* ScCr2AlO6 (space group R3): MACE-MPA-0+D3(BJ) (machine-learned potential) isotropic shear modulus μ (Hill approximation) 95.97 GPa, Young's modulus E in the Hill approximation 250.6 GPa, c11 347.6 GPa, c12 173.4 GPa, c13 143.6 GPa, c33 322.0 GPa
* MgIrRhAl (space group F-43m, no. 216), +2% biaxial strain in the (001) plane: optB88-vdW electronic DOS in a window of about ±0.2 eV centered on the Fermi energy 0.285 states/eV per atom, mean magnitude of the group velocity on the Fermi surface 8.806 10⁵ m/s, strain energy per atom 10.82 meV/atom, mean in-plane stress σ∥ (positive = tensile) 5.824 GPa
* C2H7N3S2 (space group P-1): r²SCAN+rVV10 formation energy from the elements -0.03 eV atom⁻¹
* Ba4Au4AsPBi2 (space group P-6m2): SevenNet-0 (machine-learned potential) bulk modulus 40 GPa
* MgLi2PbS4 (space group I-42m, no. 121): r²SCAN-L cell volume per atom 22.3 Å³ per atom
* Ba2BiNbO6 (space group C2/m): DFT-PBEsol (remark: without LO-TO splitting) highest optical phonon frequency at Γ 739 cm-1
* Ni3Sn (space group P63/mmc): optPBE-vdW electronic DOS in a window of about ±0.2 eV centered on the Fermi energy 0.573 states/eV per atom
* SrSnO3 (space group Imma), +2% biaxial strain in the (100) plane, other dimensions held: DFT-PBEsol theoretical band gap Eg 1.46 eV [experiment: unstrained SrSnO3 (Pnma): band gap = 4.0 eV (approximate value)]
* WTi3S7Te (space group Pm): r²SCAN+rVV10 mean distance d_avg of the 6 nearest atoms from the Ti site 2.460 angstrom
* ErZrCo2 (space group Fm-3m, no. 225), -3% biaxial strain in the (110) plane: DFT-r2SCAN magnetic moment per atom 1.06 Bohr magnetons per atom
* ZrCo5Al2 (space group R-3m): DFT-r2SCAN (remark: doubtful) theoretical band gap Eg 0.00 eV
* PbSi6CGe6 (space group Cm, no. 8), -1% biaxial strain in the (001) plane: DFT-PBEsol cell volume per atom 20.0 Å³ per atom
* Al7N2P5 (space group I-4m2): PET-OMat-S (machine-learned potential) bulk modulus 100 GPa
* Cu2NiSn (space group P4/mmm, no. 123): DFT-HSE06 cell volume per atom 13.7 Å³ per atom [experiment: Cu2NiSn (Fm-3m): volume = 13.26 Å³/atom (diffraction)]
* Cu4CdHgI8 (space group Amm2): DFT (LDA) reciprocal of the direction-averaged inverse hole effective mass 0.426 m_0
* LuBiO4 (space group I41/a): DSH+SOC theoretical band gap Eg 3.41 eV
* Mg4Li3Ge (space group R-3m, no. 166), on the lattice of Mg4Ag3Ge: rMS-RPBEl electronic DOS in a window of about ±0.2 eV centered on the Fermi energy 0.338 states/eV per atom
* Al3S2 (space group R-3m, no. 166): DFT (LDA) formation energy from the elements -0.54 eV atom⁻¹
* La4Y3AlO12 (space group P-1, no. 2), -1.2% biaxial strain in the (100) plane: DFT-HSE06 theoretical band gap Eg 5.99 eV
* ZrTaCrC (space group P-6m2, no. 187): DFT-r2SCAN unit-cell edge length a 3.043 angstrom, length of lattice vector c 14.84 angstrom, theoretical density 9.383 g/cc, nearest-neighbor distance averaged over all atoms 2.324 angstrom
* TaNbAgCo3 (space group R3m, no. 160): DFT-r2SCAN unit-cell edge length a 4.858 angstrom
* Fe7TlN2 (space group P4/mmm): DFT-PBEsol theoretical band gap Eg 0.00 eV
* AgCo (space group P4/mmm): DFT-PBEsol theoretical density 10.14 g/cc, nearest-neighbor distance averaged over all atoms 2.635 angstrom, unit-cell edge length a 2.635 angstrom, length of lattice vector c 3.932 angstrom, mean distance d_avg of the 12 nearest atoms from the Co site 2.684 angstrom
* CuAl3As2S2 (space group P-4m2, no. 115), on the lattice of CuAl3As2Se2: DFT-HSE06 theoretical band gap Eg 1.99 eV